Re1 Rh3 (P63/mmc, no. 194) / PET-OMAD-S (machine-learned potential) / V/N: 13.6 Å3/atom
Ag1 Mg4 Rh1 (P4/mmm, no. 123) / PBEsol / V/N: 17.8 Å3/atom
Ge2 La1 Ru2 Si4 Y1 (Amm2, no. 38) / PBEsol / V/N: 17.8 Å3/atom
Al5NAs4 (R3m) / r²SCAN / V/N: 20.2 Å3/atom
In2Ga2AsSb3 (Pmm2), +2% biaxial strain in the (100) plane / PBEsol / V/N: 30.7 Å3/atom
BeCdSe2 (P-4m2) / r²SCAN / V/N: 22.5 Å3/atom
BaSrGeSe4 (Pm) / r²SCAN / V/N: 30.3 Å3/atom
WAs2 (tungsten diarsenide) (C2/m, no. 12), +1% [010] uniaxial strain / r²SCAN / V/N: 17.1 Å3/atom
I1 Li6 O5 Sb1 (F-43m, no. 216) / WC / V/N: 13.1 Å3/atom
chalcopyrite ZnGeSb2, biaxial ε_∥ = +1.5%, (001) plane / HSE06 / V/N: 29.0 Å3/atom
O4 Sn1 Ti1 (I-4m2, no. 119), biaxial ε_∥ = +4.5%, (001) plane / mBEEF / V/N: 13.2 Å3/atom
Cd1 Te2 Zn1 (I-42d, no. 122) / PBEsol / V/N: 30.9 Å3/atom
Cu1 Hf1 In1 Rh1 (F-43m, no. 216) / PBEsol / V/N: 16.2 Å3/atom
Si8 Ta1 W3 (P4/mmm, no. 123) / r²SCAN / V/N: 13.7 Å3/atom
Ag2 As1 Ba4 P1 (P2/m, no. 10) / PET-MAD-S 1.6 (machine-learned potential) / V/N: 38.7 Å3/atom
Re1 V3 (P4/mmm, no. 123) / r²SCAN / V/N: 13.5 Å3/atom
Ba3MoO6 (C2/m), +0.75% biaxial strain in the (001) plane / r²SCAN / V/N: 17.0 Å3/atom
Pd2 Pt1 Sc1 (P4/mmm, no. 123) / mBEEF / V/N: 15.5 Å3/atom
ZrTa3Nb4 (P4/mmm) / r²SCAN-L / V/N: 18.7 Å3/atom
Ag2 Ga1 Lu1 Se4 (I-4, no. 82) / PBE0 / V/N: 27.5 Å3/atom
Br5 Cs4 Tl1 (I4, no. 79), biaxial ε_∥ = +1%, (001) plane / MACE-MPA-0 (machine-learned potential) / V/N: 48.6 Å3/atom
La1 Zr3 (P4/mmm, no. 123) / r²SCAN / V/N: 26.2 Å3/atom
Cu2 La2 Sn1 (Immm, no. 71) / HISS+SOC / V/N: 24.1 Å3/atom
YZnSn2 (P4/nmm), -0.5% biaxial strain in the (001) plane / r²SCAN+SOC / V/N: 23.1 Å3/atom
Mn4CoPd (P4/mmm) / PBEsol (remark: doubtful) / V/N: 12.2 Å3/atom
2H-NbSe2 (P63/mmc), +1.5% biaxial strain in the (0001) plane / r²SCAN+D3(BJ) / V/N: 22.8 Å3/atom; vs observed: unstrained NbSe2 (P63/mmc): volume 21.44 Å³/atom (diffraction)
Pb4 S3 Se2 Sn1 (Imm2, no. 44), biaxial ε_∥ = -1%, (100) plane / r²SCAN / V/N: 27.0 Å3/atom
Al2 As1 Sb1 (R3m, no. 160) / r²SCAN / V/N: 26.1 Å3/atom
ScI3 (scandium(III) iodide) (R-3, no. 148), biaxial ε_∥ = +3%, (0001) plane / r²SCAN+D3(BJ) / V/N: 40.2 Å3/atom
Hf3 In1 Zn2 (P4/mmm, no. 123), +1% [001] uniaxial strain / r²SCAN / V/N: 19.0 Å3/atom
Br6 Ca1 In1 Mg1 Na1 (R3, no. 146) / PBEsol / V/N: 30.1 Å3/atom
Sn3PbGe8 (Cm) / r²SCAN / V/N: 27.1 Å3/atom